First-principles data

[PET-MAD-S 1.6 (machine-learned potential)] K2NaCaF6 in Fm-3m, at 6 GPa: volume = 14.8 Å³/atom
[GGA-PBEsol] Ba1 Ga2 S2 Te2 in Cccm: volume = 30.2 Å³/atom
[r2SCAN+rVV10] Cu2 Ge1 S2 Se2 Sr1 in C2: volume = 22.1 Å³/atom
[PET-OMAD-S (machine-learned potential)] Al2 Ga3 N6 Sc1 in P-4m2: volume = 11.5 Å³/atom
[GGA-PBEsol] Ba3 Cu2 Mg2 P4 in P-3m1: volume = 23.3 Å³/atom
[r²SCAN] Cs1 Li1 Mg1 S2 in I-4m2: volume = 24.9 Å³/atom
[HSE] La2PdZn2 in C2/m: volume = 23.3 Å³/atom
[WC] As3 Ga4 P1 in I-42m: volume = 22.4 Å³/atom
[SevenNet-0 (machine-learned potential)] AgAuO2 in Cmcm: volume = 16.4 Å³/atom
[DFT-LDA] Ca1 Mg1 in Cmmm: volume = 28.7 Å³/atom
[GAM] As2 Ga2 In3 P3 in R3m: volume = 25.8 Å³/atom
[optPBE-vdW] SnSe2 in R3m: volume = 26.0 Å³/atom; vs expt.: SnSe2 (P-3m1): volume = 25.74 Å³/atom (diffraction)
[PBEsol+D3(BJ)] As3 B1 Ga2 in I-4m2, -1.5% biaxial strain in the (001) plane: volume = 18.8 Å³/atom
[WC] Co2 Li1 Si1 in Fm-3m: volume = 9.9 Å³/atom
[BEEF-vdW] Sn2 Te6 Ti1 in P-3m1: volume = 32.8 Å³/atom
[MACE-MPA-0 (machine-learned potential)] B2 W1 in Cmmm: volume = 8.8 Å³/atom; vs expt.: B2 W1 (P6/mmm): volume = 8.03 Å³/atom (diffraction)
[r²SCAN] B1 In3 P4 in Pmm2: volume = 21.6 Å³/atom
[r²SCAN] As2 Br1 Ca4 Cl1 in P2/m: volume = 27.5 Å³/atom
[r²SCAN] Cd2AsAt in I-42d: volume = 35.2 Å³/atom
[B3PW91] BC8 Si: volume = 18.3 Å³/atom; vs expt.: volume = 18.26 Å³/atom (diffraction)
[r2SCAN+D3(BJ)-ATM] Cd1 Cs2 S2 in Ibam: volume = 34.6 Å³/atom
[GGA-PBEsol] N1 Ta1 Ti1 in P4/nmm: volume = 12.3 Å³/atom
[PET-OMAD-S (machine-learned potential)] Hg1 Pb3 Se1 Te3 in Amm2: volume = 31.9 Å³/atom
[DFT-LDA] Ta1 V5 W2 in I4/mmm: volume = 13.8 Å³/atom
[GGA-PBEsol] tetragonal PbTiO3 in P4mm (remark: doubtful: it relaxed to a cell whose proportions differ from the given one's by over 8%): volume = 12.7 Å³/atom; vs expt.: volume = 12.66 Å³/atom (90 K, diffraction)
[MS2] Br2 Cl4 Cs2 Se1 in I4/mmm: volume = 32.6 Å³/atom
[GGA-PBEsol] Cl1 F1 H4 Mg2 Rb2 in I4/mmm: volume = 15.8 Å³/atom
[GGA-PBEsol] As1 Rh1 Se1 in P2₁3, -0.75% biaxial strain in the (111) plane: volume = 17.1 Å³/atom
[GGA-PBEsol] EuGe2-type CaSi₂ in P-3m1: volume = 20.9 Å³/atom; vs expt.: volume = 22.25 Å³/atom (diffraction)
[GGA-PBEsol] Ag2CuGaF6 in C2/m: volume = 13.4 Å³/atom
[r2SCAN+rVV10] Ca1 F6 Mn1 in R-3 (remark: doubtful: it relaxed to a cell whose proportions differ from the given one's by over 8%): volume = 13.0 Å³/atom
[SevenNet-l3i5 (machine-learned potential)] Br5 In1 Rb2 in P4/mmm: volume = 41.6 Å³/atom